Simulation summary

1. BaZnPF in P4/nmm, (100) surface plane, 6.3 Å thick layer: r2SCAN meta-GGA calculated min. direct gap 1.141 eV
2. Nb₂CAs MAX phase in P6₃/mmc, B dopant on a C site (BC), on 1 of 8 sublattice sites: r2SCAN meta-GGA density of states within about 0.4 eV of the Fermi energy 0.320 states/eV per atom
3. WSSe in Cm, sheet, 1 layer: PBE+D3(BJ) E_form -0.65 eV per atom
4. BaTaS₃ in P6₃/mmc, (101̄0) surface plane, 6.0 Å thick layer: DFT (PBEsol) (remark: doubtful) density of states within about 0.2 eV of the Fermi energy 0.280 states/eV per atom
5. Na3LiF4 in Pm-3m: DFT (PBEsol) energy of mixing ΔE_mix (reference states: LiF and NaF, both in space group Fm3̄m) 52.03 meV per atom
6. anhydrite-type NaO₄Cl, (001) surface plane, 7.1 Å thick layer: DFT (PBEsol) IP 7.65 eV
7. Cs₃AgO in P6₃/mmc: DFT-LDA E_form -0.66 eV per atom
8. powellite (calcium molybdate), (001) surface plane, 8.7 Å thick layer: DFT (PBEsol) E_vac − E_CBM 4.24 eV
9. zinc iodide in P3̄m1: DFT-LDA mean atomic volume 28.4 Å^3/atom
10. NiFe in P6̄m2: DFT (PBEsol) density of states within about 0.4 eV of the Fermi energy 1.068 states/eV per atom, spin polarisation of the electronic states near the Fermi level -30.72 %, maximum local spin moment 2.342 μB; vs experimental value: NiFe (alloy, Fm-3m): ordered moment 2.6 μB (for Fe, neutron diffuse scattering)
11. Si2CGe in R3m, neutral C-on-Ge antisite, 28-atom cell: DFT (PBEsol) density of states within about 0.4 eV of the Fermi energy 0.228 states/eV per atom
12. ordered WSe₀.₅Te₁.₅ in Pm, Nb dopant on a W site (NbW) (site 2 of 4), 12.5% Nb substitution: r2SCAN+D3(BJ) density of states within about 0.4 eV of the Fermi energy 0.277 states/eV per atom
13. 1T-titanium disulfide, neutral interstitial S (Sᵢ), biaxial ε∥ = +1.5% on (0001), 27 atoms/cell: DFT-LDA density of states within about 0.4 eV of the Fermi energy 0.212 states/eV per atom
14. Cd₂TiSnO₆ in R3: DFT-LDA electron band mass 0.35 mₑ
15. B2 ScAg in Pm3̄m, (110) surface plane, 12.0 Å thick layer: DFT (PBEsol) surface energy σ 1.30 J/m2
16. CoP in Pnma, (100) surface, 7.5 Å film: DFT (PBEsol) surface energy σ 2.41 J/m2
17. Ni₃In₂Bi₂ in C2/m: r2SCAN meta-GGA lattice constant a 12.44 Å, unit-cell edge length b 4.192 Å, lattice constant c 5.414 Å, theoretical density 10.16 g cm⁻³, mean nearest-neighbor separation 2.679 Å, conventional-cell β 107.7 °
18. ordered Ga₀.₂₅Al₀.₇₅N in Cm, (010) surface plane, 6.3 Å thick layer: DFT (PBE) surface energy σ 2.04 J/m2
19. WSiGe in Pmmn: DFT (PBE) density of states within about 0.4 eV of the Fermi energy 0.205 states/eV per atom
20. ordered Zr₀.₅Ti₀.₅O₂ in C2/m: MACE-MPA-0+D3(BJ) (machine-learned potential) mean atomic volume 13.3 Å^3/atom
21. stishovite (SiO2) in P42/mnm, neutral Si vacancy, under +1.2% of biaxial strain in the (001) plane, 24-atom cell: vdW-DF (remark: doubtful: the moment doesn't fit the electron count, so bands are partly filled on this k-mesh) total spin moment per cell 3.558 μB, maximum local spin moment 0.479 μB
22. YScN₂ in P4/mmm, (110) surface plane, 16.6 Å thick layer: WC (remark: doubtful: it includes the strain energy of another functional's geometry) surface energy σ 1.15 J/m2
23. H₄FeMnO₄ in P2/m, nanosheet, 2-layer: PW91 (remark: not the ground state) maximum local spin moment 4.429 μB
24. Sn₂SiGeO₈ in Immm: DFT (PBEsol) incompressibility 225 GPa
25. AgCuIn₆ in C2/m, (110) surface plane, 3.9 Å thick layer: r2SCAN meta-GGA calculated energy gap 0.00 eV
26. TaWS4 in Pmma, sheet, 2 layers: PBE+rVV10L work function φ 5.87 eV
27. niobium, substitutional Hf (HfNb), on 1 of 32 sublattice sites: DFT (PBEsol) substitution energy 0.22 eV
28. Zr₃O in P6₃22, W dopant on a Zr site (WZr), on 1 of 18 sublattice sites: DFT-LDA density of states within about 0.4 eV of the Fermi energy 0.671 states/eV per atom
29. Sn4S4Te3Se in P3m1: PBE+D3(BJ) E_form -0.29 eV per atom
30. Ge₂Bi₂SeTe₄ in Cm: DFT (PBE) mean atomic volume 33.7 Å^3/atom
31. ordered In₀.₅Ga₀.₅Se, Hg dopant on an In site (HgIn) in a sheet, on 1 of 8 sublattice sites: r2SCAN meta-GGA lattice constant a 3.897 Å, unit-cell edge length b 10.50 Å, geometric thickness (center to center of the outermost atoms) 3.389 Å, average distance from the dopant site to its 4 nearest neighbors 2.781 Å, per-atom area change ΔA/A0 -0.349 %
32. In₂AlP₂Sb in P3̄m1: r2SCAN meta-GGA lattice constant a 3.820 Å, lattice constant c 10.20 Å